DFT results

compound, space group, case, functional, remark, result, expt.
γ-TeO2, P212121, "-3.6% uniaxial strain along [100], other dimensions held", AM05, -, calculated smallest direct gap 3.088 eV, "unstrained TeO2 (alpha-TeO2 (paratellurite), P41212): smallest direct gap = 3.79 eV (powder, diffuse reflectance spectroscopy)"
PtAuAl2, "Fm-3m, cubic", -, MS2, -, calculated band gap 0.00 eV, -
CuGePSe, "R3m, rhombohedral", -, SevenNet-0 (machine-learned potential), without LO-TO splitting, highest zone-center phonon frequency 283 cm-1, -
MgSi5, P-6m2, -, r²SCAN, -, volume 15.1 Å³/atom, -
La2PdCuGe2, "P-6m2, hexagonal", at 1.5 GPa, r²SCAN, -, lattice constant a 4.294 Å; lattice constant c 8.380 Å; density 7.359 g/cm³; mean distance to the nearest neighbour 2.734 Å; shortest distance from Pd to its first shell of neighbours 2.479 Å; longest distance from Pd to its first shell of neighbours 2.479 Å, -
Y3PdCd2, "P4/mmm, tetragonal", -, PET-OMat-S (machine-learned potential), -, volume 24.7 Å³/atom, -
Ta3WCo2, Fmm2, -, r²SCAN, -, volume 14.9 Å³/atom, -
MgZr2Cu, "P4mm, tetragonal", -, GGA-PBEsol, -, bulk modulus 77 GPa, -
YIn2AlN4, Pm, -, MGGAC, -, hole mass (harmonic mean over directions) 1.562 m_e, -
Cd2Zn2S3Se, Cmm2, +3.6% uniaxial strain along [010], r²SCAN, -, longest distance from Zn to its first shell of neighbours 2.483 Å; mean transverse strain -1.190 %, -
Hf2B, "R-3m, rhombohedral", -, r²SCAN, without LO-TO splitting, highest zone-center phonon frequency 782 cm-1, -
Cu2Al2Te3Se, C2, -, r²SCAN, -, hole mass (harmonic mean over directions) 0.327 m_e; highest zone-centre vibration of the computed cell 338.4 cm⁻¹, -
ScNbB2, "Amm2, orthorhombic", -, GGA-PBEsol, -, bulk modulus 186 GPa, -
Mg3ZnZr4Bi4, "I4mm, tetragonal", -, BEEF-vdW, -, density of states within about 0.4 eV of the Fermi level 0.482 states/eV per atom, -
S, P3221, -, LDA, doubtful: it relaxed to a cell whose proportions differ from the given one's by over 8%, volume 21.3 Å³/atom, S (Fddd): volume = 25.52 Å³/atom (diffraction)
ZnCd3SeTe3, Pmm2, -, PET-MAD-S 1.6 (machine-learned potential), -, formation energy -0.62 eV/atom, -
NaYIn2I6, "R3, rhombohedral", -, GGA-PBEsol, -, hole mass (harmonic mean over directions) 1.393 m_e; shear modulus (Hill average) 3.56 GPa; Young's modulus (Hill average) 9.85 GPa; elastic constant C11 21.27 GPa; elastic constant C12 16.18 GPa, -
NbPd2, "Immm, orthorhombic", -2% biaxial strain in the (100) plane, LAK, -, density of states within about 0.2 eV of the Fermi level 0.565 states/eV per atom; mean Fermi velocity 5.453 10⁵ m/s, -
MgZrN2, "R-3m, rhombohedral", -3% biaxial strain in the (0001) plane, AM05, -, calculated band gap 0.67 eV, -
CuAgZn2, Fm-3m, -, PET-OMAD-S (machine-learned potential), -, bulk modulus 116 GPa, -
AlB2-type YSi2, -, +0.8% uniaxial strain along [0001], r²SCAN, -, volume 19.2 Å³/atom, unstrained YSi2 (P6/mmm): volume = 17.53 Å³/atom (diffraction)
RhGe2, "Fm-3m, cubic", -, HSE, -, density of states within about 0.2 eV of the Fermi level 0.320 states/eV per atom; mean Fermi velocity 9.148 10⁵ m/s, -
Al5B2P2As5, "R3m, rhombohedral", -, r²SCAN, -, formation energy -0.33 eV/atom, -
AgCu3Pt2, "P3m1, trigonal", -, GGA-PBEsol, without LO-TO splitting, highest zone-center phonon frequency 256 cm-1, -
YIn2GaN4, Pmm2, -, r²SCAN, -, lowest optical phonon at the zone centre (negative if imaginary) 94.13 cm⁻¹, -
FeB-type HfSi, -, +1.5% biaxial strain in the (100) plane, optB86b-vdW, -, density of states within about 0.2 eV of the Fermi level 0.228 states/eV per atom, -
Sr3GeO4, "Amm2, orthorhombic", -, SevenNet-0 (machine-learned potential), -, lowest optical phonon at the zone centre (negative if imaginary) -314.1 cm⁻¹, -
Fe3Sn, "Immm, orthorhombic", -, PBEsol+DMFT, -, calculated band gap 0.00 eV, -
InHBr, "Immm, orthorhombic", -, DSH, -, calculated smallest direct gap 2.672 eV, -
Zr2NbCo2, "Immm, orthorhombic", -, OFR2, doubtful: it includes the strain energy of another functional's geometry, formation energy -0.24 eV/atom, -
V3Zn6Al2Ga, "C2/m, monoclinic", at 6 GPa, r²SCAN+D3(BJ), -, density of states within about 0.4 eV of the Fermi level 0.308 states/eV per atom, -
ordered Sn0.4Si0.2Ge0.4, "Imm2, orthorhombic", -, LDA, doubtful: it includes the strain energy of another functional's geometry, formation energy 0.09 eV/atom, -